Compound & Space group & System & Method & Remark & Calculated band gap [eV] & lab value \\
\hline
trigonal Cs1 La1 O8 S2 & P-3m1 & - & RS-DDH & - & 9.08 & - \\
rhombohedral La1 Rb1 Se1 Te1 & R3m & in the CsLaSeTe lattice & HSE06 & - & 2.48 & - \\
tetragonal cadmium oxide & P4_2/mnm & - & PBEsol0 & - & 1.69 & CdO (Fm-3m): optical gap 2.1 eV (mostly optical values, may exceed electronic gap) \\
tetragonal HgInAlTe4 (mercury indium aluminum telluride) & I-4 & - & SCAN & - & 0.97 & - \\
open-framework Si (Si24) & Cmcm & +0.5% biaxial strain in the (010) plane & r2SCAN & - & 0.69 & unstrained Si (open-framework Si24, Cmcm): band gap 1.3 eV (quasidirect) \\
orthorhombic Ge1 Li1 N1 O1 & Pmmn & - & r²SCANh+SOC & - & 3.44 & - \\
tetragonal intermetallic Ir2PdZn4 & I4/mmm & - & HSE06 & - & 0.00 & - \\
trigonal Mo3 S7 Sn1 Te1 & P3m1 & -0.5% axial strain in the [1-100] direction & HISS+SOC & - & 0.00 & - \\
tetragonal Ba2 F2 Fe2 O1 Se2 & I4/mmm & - & HSE06 & doubtful & 1.95 & - \\
orthorhombic bismuth metasilicate & Cmc2_1 & strained +1.2% in shear between [001] and [010] & r²SCAN+rVV10 & - & 3.22 & - \\
monoclinic Au2 Ga2 Se1 Te3 & C2 & - & HSE06 & - & 0.25 & - \\
ScZr4Cd & Cmmm & on the lattice of ScZr4In & HSE06 & - & 0.00 & - \\
Ni2Zn2Ge & P-3m1 & - & HSEsol & - & 0.00 & - \\
triclinic Al1 P1 S2 Se1 Te1 & P1 & - & SCAN & - & 1.44 & - \\
YW2B6 & P6/mmm & - & HSE06 & - & 0.00 & - \\
HfO & P-62m & - & LAK & doubtful: the gap is so narrow that the bands may be crossed or inverted & 0.12 & - \\
tetragonal intermetallic ZrTi3Ag4 & P4mm & - & HISS & - & 0.00 & - \\
monoclinic Cs2Li2ThO4 (cesium lithium thorium oxide) & C2/m & - & r²SCAN0 & - & 5.99 & - \\
trigonal intermetallic MgYAl4 & P-3m1 & - & vdW-DF3-opt2 & - & 0.00 & - \\
monoclinic Pb5ZnSe6 (lead zinc selenide) & C2/m & - & HSE06 & - & 1.23 & - \\
ZrPtNi4 & F-43m & at 2.5 GPa & rSCAN & - & 0.00 & - \\
orthorhombic BaAg2SnS4 (barium silver tin sulfide) & I222 & -2.4% axial strain in the [010] direction & GW (G0W0 from HSE06) & - & 1.73 & unstrained BaAg2SnS4 (orthorhombic, I222): band gap 1.88 eV (single crystal) \\
tetragonal InGaN2 (indium gallium nitride) & P-4m2 & at 10 GPa & B3PW91 & - & 1.97 & In0.5Ga0.5N (alloy, wurtzite, P63mc): band gap 1.75 eV (film, 295 K, optical absorption) \\
NaLiHgF6 & P312 & - & HSEsol & - & 0.00 & - \\